DFT results

At the DFT-LDA level, ZrNb3Al2C2 (space group P3m1) (at 3 GPa) shows a V/N of 14 A^3/atom.
At the DFT (PBEsol) level, Al2GaInS5O (space group P1, no. 1) ((001) in-plane biaxial strain of +3%) shows a V/N of 20 A^3/atom.
According to PBE0@PBE, trigonal AlAs$_{3}$Ga$_{2}$ (space group P3m1, #156) (biaxially strained by -0.75% in the (0001) plane) has a calculated min. direct gap of 2.286 eV.
At the PBE+D3(BJ) level, inverse perovskite Ca$_{3}$OPb shows a calculated band gap of 0.0 eV.
According to DFT-LDA, an isolated sheet of SSeTi (constrained to the SnSSe lattice) (remark: doubtful) has an E$_{vac}$ − E$_{CBM}$ of 5.8 eV.
According to DFT (PBEsol), ScBN2 (space group P3m1) (at 5 GPa) has a harmonic mean of the directional hole effective masses of 0.856 m0, a C$_{11}$ of 39.23 GPa, a C$_{12}$ of 311.6 GPa, a C$_{13}$ of 165.7 GPa and a C$_{33}$ of 456.9 GPa.
At the DFT (PBE) level, Sc2AlN3 (space group P-3m1) (at 3 GPa) shows a minimum optical phonon frequency ω$_{min}$ at the Γ point (imaginary modes negative) of 182.3 cm^-1.
At the DFT (PBEsol) level, rhombohedral Co$_{4}$GaGe$_{3}$ (space group R3, #146) (biaxially strained by -1% in the (11$\bar{2}$0) plane) shows a DOS within ~0.2 eV of E$_{F}$ of 0.714 states/eV per atom, a spin polarization near the Fermi level of -48.95 %, a highest spin moment of any atom of 0.261 μB, a strain energy per atom of 2.489 meV atom⁻¹ and an average in-plane stress (tensile positive) of -3.269 GPa.
At the PET-MAD-S 1.6+D3(BJ) (machine-learned potential) level, trigonal S$_{4}$Se$_{4}$Sn$_{3}$Zr (space group P3m1, #156) (biaxially strained by -1.2% in the (0001) plane) shows a strain energy per atom of 3.276 meV atom⁻¹ and an average in-plane stress (tensile positive) of -1.781 GPa.
At the PBE+D3(BJ) level, rhombohedral Au$_{2}$In$_{3}$Sb (space group R3m, #160) shows a calculated band gap of 0.0 eV.
At the PET-OMat-S (machine-learned potential) level, Cd3Zn3S5Te (space group P3m1) shows a bulk modulus of 54 GPa.
At the DFT-LDA level, cubic barium zirconate (space group Pm$\bar{3}$m, #221) ((001) in-plane biaxial strain of +1.5%, no out-of-plane cell relaxation) shows a calculated min. direct gap of 3.214 eV. When unstrained BaZrO3 (cubic perovskite, Pm-3m) is measured, the smallest direct gap is 5.3 eV (Gamma-Gamma).
According to DFT (PBEsol), AlHgSc6C2 (space group P4/mmm) ((001) in-plane biaxial strain of -0.75%) has a DOS within ~0.2 eV of E$_{F}$ of 0.698 states/eV per atom, a strain energy per atom of 1.623 meV atom⁻¹ and an average in-plane stress (tensile positive) of -1.952 GPa.
According to DFT (PBE), tetragonal CaIn$_{4}$La$_{3}$ (space group I4mm, #107) has a N(E$_{F}$) of 0.995 states/eV per atom.
At the DFT (PBEsol) level, monoclinic PdSi$_{4}$Ti$_{3}$ (space group Pm, #6) (biaxially strained by +1% in the (001) plane) shows a V/N of 15 A^3/atom.
According to hybrid DFT (HSE06), trigonal AlAsIn$_{3}$P$_{3}$ (space group P3m1, #156) (constrained to the Ga$_{3}$AlP$_{3}$As lattice) has a calculated band gap of 1.3 eV.
At the DFT (PBEsol) level, cubic CaPt (space group P2$_{1}$3, #198) shows a V/N of 21 A^3/atom.
At the SevenNet-0 (machine-learned potential) level, tetragonal Ba$_{3}$O$_{9}$TaTi$_{2}$ (space group P4/mmm, #123) shows a heat of formation of -3.1 eV/atom.
According to DFT (PBEsol), orthorhombic Al$_{3}$As$_{2}$P (space group Cmc2$_{1}$, #36) ([010] axis strained uniaxially by -1.5%) has a minimum optical phonon frequency ω$_{min}$ at the Γ point (imaginary modes negative) of 72.91 cm^-1, a ⟨ε$_{∞}$⟩ of 9.148 and a long-wavelength index of refraction (isotropic average) of 3.025.
According to TPSS, zinc-blende gallium nitride (space group F$\bar{4}$3m, #216) has a harmonic mean of the directional hole effective masses of 0.322 m0. Experiment gives GaN (wurtzite, P63mc) a hole mass of 0.8 m_e (approximate).
At the PBE+D3(BJ) level, rhombohedral AuO$_{2}$V (space group R$\bar{3}$m, #166) (ferromagnetic order) shows a V/N of 13 A^3/atom.
According to DFT (PBE), cubic BeF$_{2}$ (beryllium fluoride) (space group Fm$\bar{3}$m, #225) has a total-energy difference E − E_P3121 of 916.6 meV atom⁻¹.
According to DFT (PBEsol), rutile copper(II) fluoride (space group P4$_{2}$/mnm, #136) has a DOS within ~0.2 eV of E$_{F}$ of 0.859 states/eV per atom and a highest spin moment of any atom of 0.551 μB. As measured, CuF2 (P21/c) has an ordered moment of 0.75 μB (for Cu, at 1.9 K, by neutron diffraction, on a powder).
According to rev-vdW-DF2, cubic NiCl$_{2}$ (nickel chloride) (space group Fm$\bar{3}$m, #225) has a magnetic moment per atom of 0.7 μB per atom.
According to Vashishta (force field), zinc-blende InP (space group F-43m) (+2.4% shear strain between [110] and [001]) (remark: without LO-TO splitting) has a maximum zone-center phonon frequency (no LO-TO splitting) of 323 cm^-1. Experiment gives InP (F-43m) a highest zone-centre phonon of 304 cm⁻¹ (at room temperature, by Raman scattering, on a single crystal).
At the PET-MAD-S 1.6 (machine-learned potential) level, tetragonal AlGa$_{2}$P$_{3}$ (space group I$\bar{4}$m2, #119) (biaxially strained by -0.8% in the (001) plane) shows a minimum optical phonon frequency ω$_{min}$ at the Γ point (imaginary modes negative) of 98.83 cm^-1.
At the DFT (PBE) level, orthorhombic CN$_{2}$Nb$_{3}$ (space group Pmmm, #47) shows a DOS within ~0.4 eV of E$_{F}$ of 0.463 states/eV per atom and a ΔE vs. Pmmn order of 3.276 meV atom⁻¹.
At the DFT (PBE) level, monoclinic Li$_{2}$TiO$_{3}$ (lithium metatitanate) (space group C2/m, #12) (50% unlike-species pairs, C2/m ordering) shows a V/N of 9 A^3/atom. Experiment gives Li2TiO3 (C2/c) a volume of 8.86 Å³/atom (diffraction).
According to GW (G0W0@PBE), orthorhombic TiSiO$_{4}$ (titanium orthosilicate) (space group Cmmm, #65) ([001] axis strained uniaxially by +1%) has a calculated band gap of 2.7 eV.
At the DFT (r2SCAN) level, rhombohedral C$_{2}$Ge$_{3}$Si$_{3}$Ta$_{2}$ (space group R3m, #160) shows a heat of formation of 0.3 eV/atom.
At the PET-OMat-S (machine-learned potential) level, orthorhombic Hf$_{2}$KLuSe$_{6}$ (space group Amm2, #38) shows a minimum optical phonon frequency ω$_{min}$ at the Γ point (imaginary modes negative) of -52.30 cm^-1.
At the DFT (PBE) level, monoclinic AsNb$_{3}$P$_{2}$ (space group Cm, #8) (biaxially strained by +1.5% in the (001) plane) shows a DOS within ~0.4 eV of E$_{F}$ of 0.288 states/eV per atom.